Simulation summary

* K4VSb3O12 (R-3m, No. 166): r²SCAN volume per atom 14.0 Å^3/atom
* Fe2AlTe4 (Fd-3m, No. 227): r²SCAN volume per atom 26.6 Å^3/atom
* MoMnP (Pnma, No. 62): r²SCAN volume per atom 14.5 Å^3/atom
* LiMnRuBr6 (C2, No. 5): r2SCAN+U+rVV10 volume per atom 25.4 Å^3/atom
* Ca2MnO3 (Fddd, No. 70): r²SCAN volume per atom 12.7 Å^3/atom
* Cr2NbO5F (P1, No. 1): r2SCAN+rVV10 volume per atom 10.4 Å^3/atom
* AlF3 (Cmmm, No. 65): HSE06 volume per atom 12.5 Å^3/atom [experiment: AlF3 (R-3c): volume = 10.90 Å³/atom (diffraction)]
* Na3AuO (Pm-3m): r²SCAN volume per atom 18.6 Å^3/atom